According to PBEsol, AsCr$_3$N (I4/mcm) (remark: doubtful) has a cell volume per atom of 11 Å^3/atom. In experiments on it, the volume is 11.59 Å³/atom (diffraction).